B6Se (space group R-3m); r2SCAN; bulk modulus K: 178 GPa; vs experiment: B6Se (orthorhombic, Pmna): bulk modulus 143.9 GPa (300 K, synchrotron powder XRD in diamond anvil cell)
Cd<sub>3</sub>IrO<sub>6</sub> (space group P2<sub>1</sub>/c, No. 14); r2SCAN; bulk modulus K: 149 GPa
Li<sub>7</sub>Mn<sub>4</sub>Te<sub>8</sub> (space group P3m1, No. 156); r2SCAN; bulk modulus K: 36 GPa
HgGaTeSeI (space group Cm); r2SCAN+rVV10; bulk modulus K: 24 GPa
CdNa<sub>4</sub>O<sub>3</sub> (space group I-4m2, No. 119); r2SCAN+rVV10; bulk modulus K: 59 GPa
AlC<sub>2</sub>NaO<sub>6</sub> (space group R-3, No. 148); r2SCAN; bulk modulus K: 81 GPa
Ag<sub>2</sub>Cu<sub>2</sub>Fe<sub>5</sub>NaSe<sub>10</sub> (space group I-4, No. 82); r2SCAN+U; bulk modulus K: 56 GPa
Ni3Rh5 (space group P-6m2); r2SCAN; bulk modulus K: 237 GPa
GeN<sub>3</sub>Y<sub>4</sub> (space group P6<sub>3</sub>/mmc, No. 194); r2SCAN; bulk modulus K: 133 GPa
CdCs<sub>2</sub>Se<sub>3</sub> (space group Cc, No. 9); r2SCAN+rVV10; bulk modulus K: 19 GPa
MnGa (space group Pmma); r2SCAN; bulk modulus K: 94 GPa
LaAsTe (space group Pnma); r2SCAN+rVV10; bulk modulus K: 64 GPa
α-Bi2O3 (space group P21/c); r2SCAN; bulk modulus K: 54 GPa; vs experiment: bulk modulus 85.4 GPa (alpha, monoclinic, powder, 300 K, high-pressure synchrotron XRD)
CaTiF4 (space group R-3m); r2SCAN+U; bulk modulus K: 103 GPa
Mn<sub>3</sub>Pd<sub>2</sub>V (space group Cmmm, No. 65); r2SCAN; bulk modulus K: 129 GPa
CaBe5P4 (space group P2/m); r2SCAN; bulk modulus K: 88 GPa